DFT results

| Compound | Space group | Case | expt. | Theory | Remark | Result |
|---|---|---|---|---|---|---|
| Zn₃SSe₂ | P3m1, #156 | (11-20) surface, 4.0 Å slab | - | HSE06@PBE | - | computed band gap 3.6 eV |
| HfZr4N5 | Immm | (010) surface, 9.1 Å film | - | GGA-PBEsol | - | surface formation energy 1.7 J m-2 |
| ordered In₀.₇₅Ga₀.₂₅N | P3m1, #156 | neutral nitrogen monovacancy (site 3 of 4), 32-atom supercell, referenced to the pure elements | - | SevenNet-l3i5 (machine-learned potential) | - | E_f 1.9 eV |
| W3Mo2Ru | Amm2 | - | - | GGA-PBE | - | mean atomic volume 16 Å^3/atom |
| In4Ga2Se5S | - | sheet | - | GGA-PBEsol | doubtful | electron affinity 4.3 eV |
| CrMnAs2 | - | (010) film, about 12 Å thick (on the ordered crystal's own axes), with Mo for the outermost Cr | - | revPBE | - | work function φ 2.9 eV |
| Sb2GaAl2As5 | Cm | - | - | PBE+D3 | - | E_form -0.1 eV/atom |
| ordered Hf₀.₅Zr₀.₅Si₀.₅Ge₀.₅O₄ | I-4, #82 | - | - | GGA-PBE | - | mixing enthalpy with respect to I-4 HfZrGe₂O₈ and I-4 HfZrSi₂O₈ 4.965 meV per atom |
| C15 NbCr₂ | Fd-3m, #227 | - | - | r²SCAN | doubtful | density of states within about 0.4 eV of the Fermi energy 0.924 states/eV per atom |
| SnWO₅ | Pm, #6 | - | - | r²SCAN | - | mean atomic volume 13 Å^3/atom |
| gray Se | - | bismuth at a substitutional site, with 3.7% bismuth | - | r2SCAN+D3(BJ) | doubtful | total spin moment ms of the cell 0.189 Bohr magnetons; largest local spin magnetic moment μ_spin 0.034 Bohr magnetons |
| Si₃N₄ | - | (0001) film, approximately 7 Å thick | - | GGA-PBEsol | - | cell length a 7.627 angstrom; average nearest-neighbor distance 1.681 angstrom; thickness d from the bottommost to the topmost atom 6.394 angstrom |
| K8Sn3SiO12 | Pm | - | - | r²SCAN | - | E_form -2.0 eV/atom |
| m-ZrO₂ | - | (0 0 1) surface, 10.4 Å slab | - | LDA | - | ionization potential (IP) 7.4 eV |
| WSeTe | P-3m1, #164 | sheet, 4 layers thick | - | LDA | - | ionization potential (IP) 4.3 eV |
| Bi₃SbSn₄O₁₄ | R-3m, #166 | - | - | BLYP | doubtful: it includes the strain energy of another functional's geometry | mixing enthalpy with respect to Fd-3m Bi₂Sn₂O₇ and Fd-3m Sb₂Sn₂O₇ -0.730 meV per atom |
| NaCl-type CdS | - | (0 0 1) surface, 8.1 Å slab | - | GGA-PBEsol | - | surface formation energy 0.4 J m-2 |
| BiSbTe₃ | C2/m, #12 | sheet, 2 layers thick | - | r2SCAN+D3(BJ) | - | ionization potential (IP) 5.0 eV |
| ordered Sc₀.₅Al₀.₅BN₂ | P3m1, #156 | - | - | GGA-PBE | - | mean atomic volume 9 Å^3/atom |
| Janus SnSSe | - | sheet, 3 layers thick | - | r²SCAN | doubtful | electron affinity 5.1 eV |
| Pt₂HgTe₃ | P-3m1, #164 | - | - | GGA-PBEsol | - | cell length a 7.913 angstrom; lattice constant c 5.357 angstrom; density 11.13 g/cc; average nearest-neighbor distance 2.672 angstrom; average bond length from Pt to its 6 closest atoms 2.703 angstrom |
| Ge2Sc2SeTe4 | Cm | - | - | rSCAN | - | computed lowest direct bandgap 1.171 eV |
| ZnSiN2 | P3m1 | S substituting for N (next to 1 Si), 1 in 18 | - | r²SCAN | - | computed largest eigenvalue gap in the neighborhood of the Fermi level 0.835 eV; computed gap between the highest occupied and lowest unoccupied levels 0.000 eV |
| KSnAs | P6₃mc, #186 | - | volume 31.13 Å³/atom (diffraction) | r²SCAN | - | mean atomic volume 32 Å^3/atom |